DFT results

LAK gives Ge4Si5C3 (Pm) (external pressure of 4 GPa) a calculated VBM–CBM gap of 0.00 eV. rev-vdW-DF2 predicts that Re3Se4Te2 (P3m1) (at 3 GPa) has a D(E) averaged from about 0.2 eV below to about 0.2 eV above EF of 0.893 states/eV per atom. DFT-r2SCAN gives Lu2C (R-3m) an elastic stiffness c13 of 24.36 GPa, an elastic stiffness c33 of 141.1 GPa, an elastic stiffness c44 of 23.36 GPa, a polycrystalline Poisson's ratio ν (Hill average) of 0.261, an isotropic aggregate VP of 3.752 km/s and a vt (polycrystal) of 2.135 km/s. DFT-r2SCAN predicts that Ba2LaNbO6 (C2/m) (sheared by +4.5% between the [010] and [100] axes) has a strain energy per atom of 3.402 meV per atom and a shear stress of 1.709 GPa. DFT-r2SCAN gives Mo3W3Sn2 (R-3) a mean atomic volume of 16.6 Å³/atom. r2SCAN-L predicts that PbB2O4 (lead metaborate) (Cccm) (remark: doubtful: it includes the strain energy of another functional's geometry) has an E_f of -2.07 eV atom⁻¹. As measured, PbB2O4 (phase not stated) has a formation enthalpy of -1556 kJ/mol (298 K). MACE-MPA-0+D3(BJ) (machine-learned potential) predicts that MgGeO3 (P4mm) has a mean atomic volume of 11.2 Å³/atom. In the lab, MgGeO3 (C2/c) shows a volume of 10.88 Å³/atom (293 K, diffraction). mBEEF predicts that zinc-blende cadmium selenide (+2.4% (110) biaxial strain) has a hole effective mass (harmonic mean over directions) of 0.279 m0, a strain energy per atom of 7.276 meV per atom and an average in-plane normal stress (+ tensile, − compressive) of 1.863 GPa. Experimentally, unstrained CdSe (P63mc) has a hole mass of 0.6 m_e (density-of-states). HSE06+D3(BJ) gives C4H3BrN2 (P21/c) (external pressure of 2 GPa) a calculated Eg (direct) of 4.369 eV. DFT-HSE06 predicts that Pt6GaSn (Fm-3m) (external pressure of 3 GPa) has a calculated VBM–CBM gap of 0.00 eV. DFT-r2SCAN predicts that Cu2Sn2PBi3 (C2) has a mean atomic volume of 28.8 Å³/atom. SevenNet-l3i5 (machine-learned potential) gives AlIn2N2P (P3m1) a mean atomic volume of 16.5 Å³/atom. DFT-PBEsol gives Ge4Si7C (P3m1) (+1.5% (0001) biaxial strain) a strain energy per atom of 5.169 meV per atom and an average in-plane normal stress (+ tensile, − compressive) of 2.858 GPa. DFT-r2SCAN predicts that Nb5Se4 (I4/m) (lattice fixed to that of Hf5Se4) has an average nearest-neighbor distance ⟨dNN⟩ of 2.712 Å and a mean radius of the first coordination shell around the niobium site of 3.056 Å. DFT-HSE06 gives Y2Si2O7 (C2/m) (on the lattice of La2Si2O7) an average nearest-neighbor distance ⟨dNN⟩ of 1.786 Å and an average Y-site bond length (6 nearest neighbors) of 2.389 Å. DFT-HSE06 gives Ga3AlPAs3 (P3m1) (+1% (10-10) biaxial strain) a calculated VBM–CBM gap of 1.67 eV. MACE-MPA-0+D3(BJ) (machine-learned potential) gives C13H9NSe (P212121) (external pressure of 4 GPa) a lowest zone-center optical phonon frequency (negative if imaginary) of 30.93 1/cm. DFT-r2SCAN predicts that Sc4SnBiTe2 (P2/m) has an average Bi-site bond length (6 nearest neighbors) of 2.954 Å. MACE-MPA-0 (machine-learned potential) gives K2MnBr4 (I4/mmm) (remark: not the ground state) a lowest zone-center optical phonon frequency (negative if imaginary) of 21.81 1/cm. DFT-HSE06 predicts that Mg2GdAg (I4/mmm) (external pressure of 3 GPa) has a calculated VBM–CBM gap of 0.00 eV. v2-sregTM gives CrMoF6 (R-3) a highest spin moment of any atom of 2.956 Bohr magnetons. PET-OMAD-S (machine-learned potential) predicts that Au7Al (I4/mmm) has a lowest zone-center optical phonon frequency (negative if imaginary) of 47.95 1/cm. DFT-r2SCAN predicts that CsO2I (C2/c) (remark: without LO-TO splitting) has an ω_max(Γ) of 703 1/cm. DD-RSH-CAM predicts that MgSnSSe (P63mc) has a calculated Eg (direct) of 2.526 eV and a median photon energy hν for optical transitions of 5.266 eV.